[HSE06 hybrid DFT] HfScCu (space group I4mm), in the unit cell of HfTiCu: calculated bandgap energy = 0.00 eV
[HSE06 hybrid DFT] ordered Zn0.5Hg0.5Se0.25Te0.75 (space group P3m1): calculated bandgap energy = 0.38 eV
[N12-SX] Rb2NaInBr4 (space group P2/m): calculated bandgap energy = 3.71 eV
[HSE06 hybrid DFT] NbRuNiCu (space group P-1): calculated bandgap energy = 0.00 eV
[HSE06 hybrid DFT] ordered Mg0.5Zn0.5S (space group R3m): calculated bandgap energy = 3.66 eV
[r2SCAN meta-GGA] ordered Mg0.75Cd0.25O (space group Pmmm): calculated bandgap energy = 2.53 eV
[MGGAC] BaZrSi2O7 (space group C2), on the lattice of SrZrSi2O7: calculated bandgap energy = 5.31 eV
[DFT (PBEsol)] rock-salt scandium monoselenide (space group Fm-3m), (110) plane strained biaxially by +0.75%: calculated bandgap energy = 0.00 eV
[r2SCANh] NaBC (space group P63/mmc), +1.5% biaxial strain in the (0001) plane: calculated bandgap energy = 2.06 eV
[DD-PBE0] BeHg3S4 (space group I-42m): calculated bandgap energy = 1.24 eV
[HISS] chalcopyrite cadmium tin arsenide (space group I-42d): calculated bandgap energy = 0.63 eV; vs experiment: band gap = 0.26 eV (chalcopyrite, 298 K)
[M06-SX] B5N3PAs (space group Imm2): calculated bandgap energy = 1.42 eV
[SCAN+rVV10] SnGe6Si (space group I-4), +3% biaxial strain in the (001) plane, other dimensions held: calculated bandgap energy = 0.00 eV
[DD-RSH-CAM] K2ZnS2 (space group Ibam): calculated bandgap energy = 4.88 eV; vs experiment: optical gap = 3.9 eV (powder, diffuse reflectance)
[HISS] Hf2GaO (space group Cm): calculated bandgap energy = 0.00 eV
[DFT (PBEsol)] CrB-type HfPt: calculated bandgap energy = 0.00 eV
[evGW0@r2SCAN] Be2Cd2SeTe3 (space group Fmm2): calculated bandgap energy = 2.48 eV
[HSE06 hybrid DFT] ZnIn2ZrN4 (space group I-4): calculated bandgap energy = 2.43 eV
[HSE06 hybrid DFT] pyrochlore Lu2V2O7, under 3 GPa pressure (remark: doubtful): calculated bandgap energy = 2.06 eV
[r2SCAN+rVV10] Nb2NiSi2 (space group Immm): calculated bandgap energy = 0.00 eV
[BLYP] ordered BaPdSi0.5Ge2.5 (space group Amm2): calculated bandgap energy = 0.00 eV
[DFT-LDA] face-centered tetragonal indium: calculated bandgap energy = 0.00 eV; vs experiment: band gap = 0 eV (a metal, no gap)
[DFT (PBEsol)] CaCe2ZrO6 (space group R-3): calculated bandgap energy = 0.00 eV
[HSE06 hybrid DFT] Ag2SnCl6 (space group R-3): calculated bandgap energy = 3.25 eV
[HSE06 hybrid DFT] ordered Mg0.25Cd0.75S0.5Te0.5 (space group Fmm2): calculated bandgap energy = 1.70 eV
[revPBE0] TlZnRhI6 (space group P312), on the lattice of TlCdRhI6: calculated bandgap energy = 2.88 eV
[DD-r2SCANH] SrSnO2 (space group Pmmn): calculated bandgap energy = 2.43 eV
[WC] NaAuF2 (space group R-3m): calculated bandgap energy = 1.45 eV
[DD-r2SCANH+SOC] TaBiO5 (space group P4/n): calculated bandgap energy = 2.23 eV
[HISS] quaternary Heusler MnCoNiSn (space group F-43m): calculated bandgap energy = 0.00 eV
[RS-DDH] Sr2SSe (space group P4/mmm), -2.25% biaxial strain in the (110) plane, other dimensions held: calculated bandgap energy = 3.48 eV
[AM05] TiTaWRu (space group P4mm): calculated bandgap energy = 0.00 eV